With r2SCAN meta-GGA, we obtain for polar orthorhombic (Pca21) HfO2 with Sn on 18.8% of the cation sites (0 GPa, Hf26Sn6O64 quasirandom supercell, single configuration) (remark: not checked against measurements) a lattice constant a of 5.295 Å, a lattice constant b of 5.019 Å and a lattice constant c of 5.074 Å. With r2SCAN meta-GGA, we obtain for layered hexagonal (held flat) GaN with Hf on 18.8% of the cation sites and compensating vacancies on 6.25% of the cation sites (stress-free, one quasi-random Ga36Hf9N48 cell) (remark: not checked against measurements) a lattice constant a of 3.390 Å and a lattice constant c of 4.671 Å. Calculations on Mg-doped wurtzite GaN with 6.25% cation substitution and compensating N vacancies on 2.08% of N sites (0 GPa, Ga45Mg3N47 quasirandom supercell, single configuration) with DFT (PBEsol) (remark: not checked against measurements) yield a lattice constant a of 3.202 Å and a lattice constant c of 5.199 Å. With DFT-LDA, we obtain for a (001) superlattice of perovskite SrTiO3 and BaZrO3 (3 and 1 cation planes in turn, stress-free, space group Pc, pseudocubic axes a ≤ b) (remark: not checked against measurements) a lattice constant a of 3.934 Å, a lattice constant b of 3.934 Å, a lattice constant c of 3.932 Å, a volume per formula unit of 60.85 Å³, a mean bond angle at the anions that join octahedra of 168.0 degrees and a largest deviation of a cell angle from 90° of 0.1 degrees. Calculations on rutile-structured TiO2 ((100) film clamped to the lattice of RuO2, space group Pnn2, the ideal rutile cell's axes) with DFT-LDA (remark: not checked against measurements) yield a lattice constant a of 4.523 Å, a lattice constant b of 4.430 Å, a lattice constant c of 3.077 Å and a volume per formula unit of 30.83 Å³. Calculations on polar orthorhombic (Pca21) ZrO2 with N on 3.12% of the anion sites and compensating vacancies on 1.56% of the O sites (stress-free, Zr32O61N2 cell) with r2SCAN meta-GGA (remark: not checked against measurements) yield a lattice constant a of 5.281 Å, a lattice constant b of 5.075 Å and a lattice constant c of 5.116 Å. Calculations on full-Heusler PbPd2Y with r2SCAN meta-GGA (remark: the lattice has imaginary phonons at 295 K in one or more functionals) yield a lattice constant a of 6.843 Å. Measurements on PbPd2Y (Fm-3m) find a = 6.778 Å (diffraction). With DFT-LDA, we obtain for a zb-Al0.67Sc0.33N supercell with Ca substituted at 6.25% of the cation positions and 2.08% of the N positions emptied to compensate (0 GPa, Al29Sc16Ca3N47 quasirandom supercell, single configuration) (remark: not checked against measurements) a lattice constant a of 4.548 Å. With DFT (PBEsol), we obtain for a (111) superlattice of perovskite SrTiO3 and LaAlO3 (1 and 1 cation planes in turn, stress-free, space group I-4, pseudocubic axes a ≤ b ≤ c) (remark: not checked against measurements; its symmetry isn't settled) a lattice constant a of 3.819 Å, a lattice constant b of 3.819 Å, a lattice constant c of 3.854 Å, a volume per formula unit of 56.19 Å³ and a mean bond angle at the anions that join octahedra of 169.9 degrees. Calculations on layered hexagonal AlN co-doped with 4.17 cat% Mg and 4.17 cat% Ti, held flat (0 GPa, Al44Mg2Ti2N48 quasirandom supercell, single configuration) with DFT (PBEsol) (remark: not checked against measurements) yield a lattice constant a of 3.319 Å and a lattice constant c of 4.152 Å. With DFT (PBEsol), we obtain for AlN:B (4.17 cat%), layered hexagonal structure with the layers fixed flat (+1% biaxial strain relative to the wurtzite phase's (0001) plane, one Al46B2N48 SQS cell) (remark: not checked against measurements) a lattice constant a of 3.122 Å and a lattice constant c of 4.422 Å. With DFT (PBEsol), we obtain for AlN:Sc (37.5 cat%), layered hexagonal structure with the layers fixed flat (0 GPa, Al30Sc18N48 quasirandom supercell, single configuration) a lattice constant a of 3.453 Å and a lattice constant c of 4.278 Å. Calculations on Pca2₁ Hf0.5Zr0.5O2 with 12.5% B on cation sites, compensated by vacancies on 3.12% of O sites (0 GPa, Hf14Zr14B4O62 quasirandom supercell, single configuration) with r2SCAN+rVV10 (remark: not checked against measurements) yield a lattice constant a of 5.230 Å, a lattice constant b of 5.097 Å and a lattice constant c of 5.011 Å. With r2SCAN+rVV10, we obtain for Pca2₁ HfO2 with 6.25% Gd on cation sites, compensated by vacancies on 1.56% of O sites ((111) layer biaxially strained by -2%, one Hf30Gd2O63 quasirandom cell, no configurational averaging) (remark: not checked against measurements) a lattice constant a of 5.201 Å, a lattice constant b of 5.002 Å and a lattice constant c of 5.054 Å. Calculations on perovskite SrTiO3 with 2 substitutional La_Sr and 1 V_Sr in 8 formula units (most stable configuration found, fully relaxed, P-4m2 symmetry, pseudocubic a ≤ b ≤ c) with DFT (PBEsol) (remark: not checked against measurements) yield a lattice constant a of 3.870 Å, a lattice constant b of 3.870 Å, a lattice constant c of 3.892 Å, a volume per formula unit of 58.28 Å³ and a mean bond angle at the anions that join octahedra of 168.1 degrees. Calculations on RP-phase Sr3Ti2O7 co-doped with 1 La at the Sr site and 1 Al at the Ti site per 2 f.u. (lowest arrangement found, stress-free, space group Pm, the ideal Ruddlesden-Popper cell's axes a ≤ b) with DFT (PBEsol) (remark: not checked against measurements) yield a lattice constant a of 3.854 Å, a lattice constant b of 3.854 Å, a lattice constant c of 20.156 Å, a volume per formula unit of 149.71 Å³, a mean bond angle at the anions that join octahedra of 178.1 degrees and a largest deviation of a cell angle from 90° of 0.1 degrees. With r2SCAN+rVV10, we obtain for wurtzite GaN with 33.3% La on the cation sublattice ((0001) layer biaxially strained by +3%, one Ga32La16N48 quasirandom cell, no configurational averaging) (remark: not checked against measurements) a lattice constant a of 3.534 Å and a lattice constant c of 5.360 Å. With r2SCAN+rVV10, we obtain for wz-AlN:Mg,Si with 4.17% Mg and 4.17% Si as percentages of all cation sites (0 GPa, Al44Mg2Si2N48 quasirandom supercell, single configuration) (remark: not checked against measurements) a lattice constant a of 3.106 Å and a lattice constant c of 4.977 Å. With r2SCAN+rVV10, we obtain for rutile TiO2 with 1 Lu for Ti and 1 Ta for Ti in 8 formula units (lowest arrangement found, stress-free, space group Cm, the ideal rutile cell's axes a ≤ b) (remark: not checked against measurements) a lattice constant a of 4.663 Å, a lattice constant b of 4.663 Å, a lattice constant c of 3.020 Å, a volume per formula unit of 32.82 Å³ and a largest deviation of a cell angle from 90° of 1.2 degrees. Calculations on wurtzite Al0.75Sc0.25N with 16.7% In on the cation sublattice (0 GPa, Al28Sc12In8N48 quasirandom supercell, single configuration) with r2SCAN+rVV10 (remark: not checked against measurements) yield a lattice constant a of 3.282 Å and a lattice constant c of 5.152 Å. With r2SCAN meta-GGA, we obtain for Li/Zr co-doped rocksalt GaN with 4.17% Li and 8.33% Zr on the cation sites (0 GPa, Ga42Zr4Li2N48 quasirandom supercell, single configuration) (remark: not checked against measurements) a lattice constant a of 4.269 Å. With r2SCAN+rVV10, we obtain for AlN in the sodium chloride structure with Zn occupying 18.8% of the cation positions and 6.25% of the N positions left vacant to balance the charge (0 GPa, Al39Zn9N45 quasirandom supercell, single configuration) (remark: not checked against measurements) a lattice constant a of 4.099 Å. With r2SCAN meta-GGA, we obtain for Heusler ScCu2In in Fm-3m a lattice constant a of 6.3628 Å. When it is measured, a = 6.362 Å (diffraction). With r2SCAN meta-GGA, we obtain for zinc-blende-type GaN alloyed with B at a cation fraction of 8.33% (0 GPa, Ga44B4N48 quasirandom supercell, single configuration) (remark: not checked against measurements) a lattice constant a of 4.426 Å.